Computed values

r2SCAN gives bismuth tantalate (BiTaO4) (space group Cmc2_1) a V/N of 13.9 Å³/atom. Measurements on BiTaO4 (Pnna) find a volume of 13.72 Å³/atom (diffraction).